Within DFT-PBE, tetragonal La2CoO4 [I4/mmm] (ε_[100] = -1%, uniaxial) is found to have a lattice parameter c of 12.85 angstrom, a crystal density of 7.069 g/cm3, an average nearest-neighbor distance of 2.150 angstrom, a smallest first-neighbour distance of oxygen of 1.899 angstrom and a longest O–neighbour distance in the first coordination sphere of 2.340 angstrom. Within PBE+D3(BJ), LiBiO2 [P4mm] (+1.5% equibiaxial strain in (100)) is found to have a lattice parameter c of 3.605 angstrom, a crystal density of 7.383 g/cm3, an average nearest-neighbor distance of 2.045 angstrom, a smallest first-neighbour distance of lithium of 1.966 angstrom, a longest Li–neighbour distance in the first coordination sphere of 2.011 angstrom and a perpendicular strain ε⊥ along the (100) normal of -1.805 %. La3ScO6 [R-3] (-0.5% equibiaxial strain in (11-20)) was studied in DFT-PBE, where its lattice parameter c equals 11.45 angstrom, its crystal density equals 5.562 g/cm3, its average nearest-neighbor distance equals 2.230 angstrom, its smallest first-neighbour distance of lanthanum equals 2.377 angstrom, its longest La–neighbour distance in the first coordination sphere equals 2.513 angstrom and its perpendicular strain ε⊥ along the (11-20) normal equals 0.464 %. Within DFT-PBEsol, HgBa2CuO4 [P4/mmm] (ε_[100] = +1%, uniaxial) is found to have a lattice parameter c of 9.553 angstrom, a crystal density of 6.976 g/cm3, an average nearest-neighbor distance of 2.138 angstrom, a smallest first-neighbour distance of barium of 2.693 angstrom and a longest Ba–neighbour distance in the first coordination sphere of 2.891 angstrom. Measurements on unstrained HgBa2CuO4 (P4/mmm) find a = 3.878, c = 9.507 Å. Mn3Au3O8 [R32] was studied in DFT-PBE (remark: doubtful), where its lattice parameter c equals 9.881 angstrom. zinc metasilicate ilmenite (ε_[1-100] = +0.75%, uniaxial) was studied in DFT-PBE, where its lattice parameter c equals 13.98 angstrom, its crystal density equals 5.023 g/cm3, its average nearest-neighbor distance equals 1.832 angstrom, its smallest first-neighbour distance of zinc equals 1.986 angstrom, its longest Zn–neighbour distance in the first coordination sphere equals 1.998 angstrom and its strain averaged over the two transverse directions equals -0.208 %. Experimentally, unstrained ZnSiO3 (ilmenite, R-3) has a = 4.746, c = 13.757 Å and a density of 5.253 g/cm³ (X-ray density, powder X-ray diffraction). Within DFT-PBEsol, Ga2AlN3 [P3m1] (+0.8% equibiaxial strain in (10-10)) is found to have a lattice parameter c of 15.49 angstrom, a crystal density of 5.158 g/cm3, an average nearest-neighbor distance of 1.926 angstrom, a smallest first-neighbour distance of nitrogen of 1.907 angstrom, a longest N–neighbour distance in the first coordination sphere of 1.971 angstrom and a perpendicular strain ε⊥ along the (10-10) normal of -0.499 %. β-tritin tetranitride (-1% equibiaxial strain in (11-20)) was studied in DFT-PBE, where its lattice parameter c equals 3.436 angstrom, its crystal density equals 5.752 g/cm3, its average nearest-neighbor distance equals 2.046 angstrom, its smallest first-neighbour distance of tin equals 2.045 angstrom, its longest Sn–neighbour distance in the first coordination sphere equals 2.077 angstrom and its perpendicular strain ε⊥ along the (11-20) normal equals 1.079 %. Experimentally, unstrained Sn3N4 (γ, spinel, Fd-3m) has a density of 7.42 g/cm³. Mn2FeNi [P4/mmm] (+0.5% biaxial strain in the (100) plane) was studied in DFT-PBEsol (remark: doubtful), where its lattice parameter c equals 3.515 angstrom, its crystal density equals 9.050 g/cm3, its average nearest-neighbor distance equals 2.420 angstrom, its smallest first-neighbour distance of manganese equals 2.420 angstrom, its longest Mn–neighbour distance in the first coordination sphere equals 2.459 angstrom and its perpendicular strain ε⊥ along the (100) normal equals -0.503 %. Within DFT-PBEsol, Cs2SbCl6 [I41/amd] (-4.5% equibiaxial strain in (100)) is found to have a lattice parameter c of 19.70 angstrom, a crystal density of 3.806 g/cm3, an average nearest-neighbor distance of 2.725 angstrom, a smallest first-neighbour distance of cesium of 3.467 angstrom and a perpendicular strain ε⊥ along the (100) normal of 4.024 %. Measurements on unstrained Cs2SbCl6 (I41/amd) find a = 10.465, c = 21.009 Å (powder neutron diffraction). Within DFT-r2SCAN, InAgTe2 [P-421m] (+3% equibiaxial strain in (100)) is found to have a lattice parameter c of 4.506 angstrom, a crystal density of 6.662 g/cm3, an average nearest-neighbor distance of 2.865 angstrom, a smallest first-neighbour distance of indium of 2.985 angstrom, a longest In–neighbour distance in the first coordination sphere of 3.139 angstrom and a perpendicular strain ε⊥ along the (100) normal of -3.410 %. Experiment gives unstrained InAgTe2 (chalcopyrite, I-42d) a density of 6.12 g/cm³ (X-ray). Within PBE+D3(BJ), HfSSe [P63mc] (remark: doubtful) is found to have a lattice parameter c of 12.00 angstrom. Within DFT-PBEsol, MgCdSSe [R3m] (ε_[11-20] = +1.5%, uniaxial) is found to have a lattice parameter c of 20.21 angstrom, a crystal density of 4.039 g/cm3, an average nearest-neighbor distance of 2.495 angstrom, a smallest first-neighbour distance of sulfur of 2.441 angstrom, a longest S–neighbour distance in the first coordination sphere of 2.548 angstrom and a strain averaged over the two transverse directions of -0.552 %. Ge7Si3 [R3m] (+0.5% equibiaxial strain in (11-20)) was studied in DFT-PBE, where its lattice parameter c equals 49.22 angstrom, its crystal density equals 4.309 g/cm3, its average nearest-neighbor distance equals 2.437 angstrom, its smallest first-neighbour distance of germanium equals 2.436 angstrom, its longest Ge–neighbour distance in the first coordination sphere equals 2.502 angstrom and its perpendicular strain ε⊥ along the (11-20) normal equals -0.204 %. Within DFT-PBEsol, Sn4S7Se [R3m] (ε_[11-20] = +1.2%, uniaxial) is found to have a lattice parameter c of 17.86 angstrom, a crystal density of 4.546 g/cm3, an average nearest-neighbor distance of 2.580 angstrom, a smallest first-neighbour distance of selenium of 2.687 angstrom, a longest Se–neighbour distance in the first coordination sphere of 2.698 angstrom and a strain averaged over the two transverse directions of -0.265 %. Within DFT-PBEsol, Nb2CO [R-3m] (ε_[1-100] = -1%, uniaxial) is found to have a lattice parameter c of 15.69 angstrom, a crystal density of 7.941 g/cm3, an average nearest-neighbor distance of 2.180 angstrom, a smallest first-neighbour distance of niobium of 2.126 angstrom, a longest Nb–neighbour distance in the first coordination sphere of 2.357 angstrom and a strain averaged over the two transverse directions of 0.351 %. Within DFT-PBEsol, NaMo6Se8 [R-3] (+3% biaxial strain in the (10-10) plane) is found to have a lattice parameter c of 12.07 angstrom, a crystal density of 6.545 g/cm3, an average nearest-neighbor distance of 2.557 angstrom, a smallest first-neighbour distance of selenium of 2.493 angstrom, a longest Se–neighbour distance in the first coordination sphere of 2.917 angstrom and a perpendicular strain ε⊥ along the (10-10) normal of -3.094 %. In the lab, unstrained NaMo6Se8 (R-3) shows a = 9.572, c = 11.716 Å (300 K, diffraction). Within DFT-PBEsol, tetragonal barium dioxide (-0.8% equibiaxial strain in (100)) is found to have a lattice parameter c of 6.698 angstrom, a crystal density of 5.906 g/cm3, an average nearest-neighbor distance of 1.854 angstrom, a smallest first-neighbour distance of oxygen of 1.476 angstrom, a longest O–neighbour distance in the first coordination sphere of 1.476 angstrom and a perpendicular strain ε⊥ along the (100) normal of 0.645 %. As measured, unstrained BaO2 (CaC2 type, I4/mmm) has c = 6.841 Å. As measured, unstrained BaO2 (tetragonal, I4/mmm) has a density of 5.43 g/cm³. AuF (gold monofluoride) [I4/mmm] was studied in r²SCAN+D3(BJ) (remark: doubtful), where its lattice parameter c equals 10.65 angstrom. GePb3 [P-4m2] was studied in DFT-PBE (remark: doubtful), where its lattice parameter c equals 6.861 angstrom. Within DFT-PBE, Li2ScTaIr4 [R-3m] (remark: doubtful) is found to have a lattice parameter c of 21.35 angstrom. Within DFT-PBEsol, Pb2ZrTiO6 (lead zirconate titanate 50/50) [P4mm] (ε_[100] = +0.75%, uniaxial) is found to have a lattice parameter c of 8.371 angstrom, a crystal density of 8.044 g/cm3, an average nearest-neighbor distance of 2.063 angstrom, a smallest first-neighbour distance of zirconium of 1.959 angstrom, a longest Zr–neighbour distance in the first coordination sphere of 2.058 angstrom and a strain averaged over the two transverse directions of -0.292 %. Within DFT-PBEsol, 3R-copper indium oxide (-1.6% equibiaxial strain in (11-20)) is found to have a lattice parameter c of 17.03 angstrom, a crystal density of 6.475 g/cm3, an average nearest-neighbor distance of 1.893 angstrom, a smallest first-neighbour distance of indium of 2.157 angstrom, a longest In–neighbour distance in the first coordination sphere of 2.183 angstrom and a perpendicular strain ε⊥ along the (11-20) normal of 1.768 %. Experimentally, unstrained CuInO2 (delafossite, R-3m) has a = 3.292, c = 17.388 Å. CuI2 [P4/mmm] was studied in PBE+D3(BJ) (remark: doubtful), where its lattice parameter c equals 4.170 angstrom.